Computed values

Zr3VC4 [Pm-3m], +2% biaxial strain in the (110) plane; PET-OMat-S (machine-learned potential); mean atomic volume: 12.5 Å^3/atom
Hf3Si3N8 [P-6]; DFT-PBEsol; calculated minimum vertical band gap: 2.283 eV
CoAl [P213], +2.4% shear strain between [110] and [001]; PET-OMAD-S (machine-learned potential); strain energy Es: 1.431 meV per atom; shear stress component: 1.661 GPa
Sc6FeSb2 [P-62m], -1% biaxial strain in the (0001) plane; PET-OMAD-S (machine-learned potential); mean atomic volume: 20.9 Å^3/atom [experimental value: unstrained Sc6FeSb2 (P-62m): volume 21.81 Å³/atom (diffraction)]
CdAs2O6 [P-31m], +1.5% biaxial strain in the (0001) plane; LAK; calculated minimum vertical band gap: 3.015 eV
RuCo2Ni [P4/mmm]; MACE-MPA-0 (machine-learned potential); bulk modulus B0: 224 GPa
WSe2, 2D slab; revPBE; calculated minimum vertical band gap: 1.500 eV
ordered LiAgSnSb1.5As0.5 [Fmm2], -0.8% biaxial strain in the (100) plane; DFT-PBE; mean atomic volume: 27.0 Å^3/atom